Computed values

[PET-OMat-S (machine-learned potential)] 3C-Ag: volume = 17.9 Å³/atom; vs measured: volume = 17.06 Å³/atom (diffraction)
[DFT (PBEsol)] AlGa3O6 [Cm, monoclinic]: formation energy = -2.22 eV/atom
[DFT (PBE)] Au2Ge2Te5(11-20) surface [P-3m1, trigonal], 8.4 Å film: work function = 4.72 eV
[DFT-LDA] BiI6Y [R3, rhombohedral]: calculated band gap = 2.67 eV